When alpha-FeF3 is calculated with HISS (remark: not the ground state), the mean atomic volume is 13 A^3/atom. In experiments on FeF3 (R-3c), the volume is 12.98 Å³/atom (diffraction).
When cubic LiZrRuP (#216) is calculated with r2SCAN, the mean atomic volume is 14 A^3/atom.
We ran HSE06 on monoclinic ordered Sc2Hf0.5Ti0.5Ir3 (#12) (under biaxial strain of +1% in the (100) plane) and found that its mean atomic volume is 17 A^3/atom.
We ran PET-OMAD-S+D3(BJ) (machine-learned potential) on trigonal AlSiCN (#156) and found that its mean atomic volume is 10 A^3/atom.
When cubic perovskite CaSnO3 (Pm-3m) is calculated with rigid-ion Morse (force field), the mean atomic volume is 13 A^3/atom. In the lab, it shows a volume of 10.97 Å³/atom (diffraction).
We ran PET-OMAD-S (machine-learned potential) on PbZnSSe (P3m1) and found that its mean atomic volume is 25 A^3/atom.
We ran HISS on tetragonal AgZn2AlO4 (#121) and found that its mean atomic volume is 12 A^3/atom.
When Hf2AuB2 (Cmmm) is calculated with PET-OMAD-S (machine-learned potential), the mean atomic volume is 14 A^3/atom.